scheelite-type barium tungsten oxide (I41/a, No. 88), Pb on the W site, doped with 12.5% lead by DSH -> calculated E_LUMO − E_HOMO 3.934 eV, total spin moment per cell 2 μB, maximum local spin moment 0.891 μB
tetragonal GePt4Si (P4/mmm, No. 123), As on the Ge site, 1 in every 4 substituted by DFT (r2SCAN) -> N(E) within ~0.4 eV of E_F 0.257 states/eV per atom
Au2Sn3 (P63/mmc) by OFR2 (remark: doubtful) -> N(E) within ~0.4 eV of E_F 0.397 states/eV per atom
tetragonal Cl2FFeK (P4/mmm, No. 123), Ba on the K site, 1 in every 6 substituted by r2SCAN+rVV10 (remark: doubtful) -> total spin moment per cell 0.000 μB, maximum local spin moment 3.405 μB
wurtz-stannite Ag2CdS4Si, O on the S site (site 1 of 3), 1 in every 16 substituted by AM05 -> calculated largest spacing between adjacent energy levels near the Fermi level 0.875 eV, calculated E_LUMO − E_HOMO 0.875 eV; vs experimental value: undoped Ag2CdS4Si (Pmn21): band gap = 2.56 eV (powder, diffuse reflectance)
Cs2PbCl6 (P-3m1) by r2SCAN+D3(BJ) (remark: doubtful: it includes the strain energy of another functional's geometry) -> E_form -1.6 eV/atom
tetragonal nickel tantalate (NiTa2O6) (P42/mnm, No. 136), Co on the Ni site, 1 in every 4 substituted by hybrid DFT (HSE06) (remark: doubtful: it includes the strain energy of another functional's geometry) -> energy of substitution -0.2 eV
monoclinic HfLi2Na2O4 (C2/m, No. 12) by DFT (r2SCAN) -> cell length a 10.90 Å, b 3.188 Å, c 7.738 Å, crystallographic density D_x 4.732 g/cc, mean nearest-neighbour (NN) spacing 2.039 Å, β angle of the conventional unit cell 127.9 deg